Calculated properties

Within GGA-PBEsol, antimony on the tin site (site 2 of 2) in ordered Sn₀.₅Si₀.₅O₂ (P2, no. 3) (1 in 6) is found to have a calculated widest gap near the Fermi level of 1.253 eV and a calculated gap between filled and empty levels of 0.354 eV. Aluminum on the molybdenum site in ordered W₀.₅Mo₀.₅Te₂ (P6̄m2, no. 187) (1 in 4) was studied in PET-OMat-S (machine-learned potential) (remark: doubtful: it includes the strain energy of another functional's geometry), where its substitution energy equals 1.9 eV. Within MACE-MPA-0 (machine-learned potential), the WCr₂Si₆ (001) surface (C222, no. 21) (12.8 Å film) is found to have a surface energy of 1.7 J/m². ZrNiSi₂ (Pmn2₁, no. 31) was studied in GGA-PBE (remark: doubtful: it includes the strain energy of another functional's geometry), where its formation energy equals -0.6 eV per atom. Cs₂MnHF₅ (I4mm, no. 107) was studied in r²SCAN, where its calculated band gap equals 3.7 eV. Within DFT-LDA, the Hf₂NbN₃ (001) surface (Cmcm, no. 63) (6.7 Å film) is found to have a work function of 2.6 eV. Within HSE06@PBE, the theta-Al₂O₃ (001) surface (16.5 Å film) is found to have an electron affinity of 3.3 eV. Experimentally, Al2O3 (amorphous) has an electron affinity of 3 eV. Within rev-vdW-DF2, a neutral Zr vacancy (site 2 of 2) in ZrC (R3m) (28-atom cell, C-rich) is found to have a formation energy of 5.0 eV. A neutral tungsten self-interstitial in HfWO₅ (Pm, no. 6) (28-atom cell) was studied in r²SCAN, where its density of states within about 0.4 eV of the Fermi level equals 0.279 states/eV per atom. Within PET-OMat-S (machine-learned potential), AgCu (P3m1) (remark: without LO-TO splitting) is found to have a highest zone-center phonon frequency of 221 cm⁻¹. the SiO₂ (100) surface (I4₁/amd, no. 141) (5.3 Å film) was studied in HSE06@PBE, where its calculated band gap equals 5.9 eV. In the lab, bulk SiO2 (quartz, P3121) shows a band gap of 9.0 eV (approximate). Within GGA-PBE, zinc-blende GaAs (F-43m) is found to have a lattice constant a of 5.748 Å, a density of 5.059 g/cm³, a mean distance to the nearest neighbour of 2.489 Å and a mean distance from As to its 4 nearest neighbours of 2.489 Å. In experiments on it, a = 5.653 Å (cubic zinc blende, XRD peak at bulk reference position) and the density is 5.3 g/cm³ (298 K).